Simulation summary

1. PdScAlTe5 [P4/nmm, tetragonal]: r2SCAN+rVV10 net magnetic moment μ 0.00 μ_B/atom
2. PdHf2O5 [P2/m, monoclinic]: DFT-r2SCAN mean atomic volume 12.6 Å³/atom
3. RhIrAl2(110) slab [P4/mmm, tetragonal]: DFT-r2SCAN surface energy γ 2.00 J/m^2
4. MgB2C2(112) slab [Cmce, orthorhombic]: r2SCAN+rVV10 surface energy γ 2.04 J/m^2
5. tetragonal SiS2 [I-42d], no spin: r2SCAN+rVV10 mean atomic volume 21.7 Å³/atom [lab value: SiS2 (I-42d): volume 21.34 Å³/atom (diffraction)]
6. ZnBeWMoN4 [P3m1, trigonal]: DFT-r2SCAN mass per unit volume 8.83 g/cc, ΔE vs. competing phases 37 meV per atom, cohesive energy Ec 5.41 eV/atom
7. ZnGeF4 [Cc, monoclinic]: DFT-r2SCAN net magnetic moment μ 0.00 μ_B/atom
8. Ba2Hg6ScCr3Os4O24 [R-3, rhombohedral]: r2SCAN+rVV10 bulk modulus 196 GPa
9. La3Ru7 [P63/mcm]: DFT-r2SCAN mass per unit volume 9.40 g/cc, ΔE vs. competing phases 285 meV per atom, cohesive energy Ec 5.45 eV/atom, total density of states (TDOS) at EF 1.13 per eV per atom
10. GeTeS4 [P1, triclinic]: r2SCAN+rVV10 mass per unit volume 3.33 g/cc, ΔE vs. competing phases 27 meV per atom, cohesive energy Ec 3.32 eV/atom
11. Sc2WN4 [R-3, rhombohedral]: DFT-r2SCAN formation enthalpy -1.38 eV/atom
12. BeMn3O4 [I-42m, tetragonal]: r2SCAN+U mean atomic volume 11.2 Å³/atom
13. Cs2NaInBi2 [Ibam]: HSEsol theoretical band gap 0.76 eV
14. Mg2Pd3F15 [P-1, triclinic]: DFT-r2SCAN mass per unit volume 4.46 g/cc, ΔE vs. competing phases 2 meV per atom, cohesive energy Ec 3.63 eV/atom
15. TbZrVO6 [P-1, triclinic]: DFT-r2SCAN mass per unit volume 5.65 g/cc, ΔE vs. competing phases 57 meV per atom
16. Cu2FeRh3O7 [P6_3/mmc, hexagonal]: r2SCAN+U mass per unit volume 6.72 g/cc, ΔE vs. competing phases 27 meV per atom
17. TiMnB4 [Pbam, orthorhombic], double counting: fixed, bands: r2scan, kelvin: 600: r2SCAN+DMFT at 600 K with a fixed double counting smaller of the magnetic-ion shares of the valence and conduction band edge states in DMFT, taken as 0 when no gap exists or a wide band sets it 0.00 %
18. WMn2B4 [Immm, orthorhombic]: DFT-r2SCAN shear modulus 210 GPa, Young's modulus (Y) 503 GPa
19. CsPt2Al [I-42d, tetragonal]: DFT-HSE06 theoretical smallest valence-to-conduction band separation at the same k-point 0.67 eV, theoretical Eg (with SOC) 0.40 eV
20. NaNbO3 [Pna21]: DFT-r2SCAN mass per unit volume 4.60 g/cc, ΔE vs. competing phases -48 meV per atom, cohesive energy Ec 5.95 eV/atom [lab value: NaNbO3 (orthorhombic, Pbcm): density 4.55 g/cm³]
21. Li9ZnFe10Se12S8 [I-4, tetragonal]: r2SCAN+U+rVV10 bulk modulus 43 GPa
22. MgCrS2 [C2/c, monoclinic]: DFT-HSE06 theoretical band gap 1.78 eV
23. LiCN(131) slab [Cmcm, orthorhombic]: DFT-r2SCAN surface energy γ 0.60 J/m^2
24. Ag2Fe2ZrO5 [P6_3/mmc, hexagonal]: r2SCAN+U (remark: the magnetic order is undecided) highest magnetic moment on any atom 3.72 μB, saturation magnetization 0.00 T, magnitude of the spin polarization at the Fermi level 0.00 %, min(E_non-FM) − EFM -39 meV per magnetic atom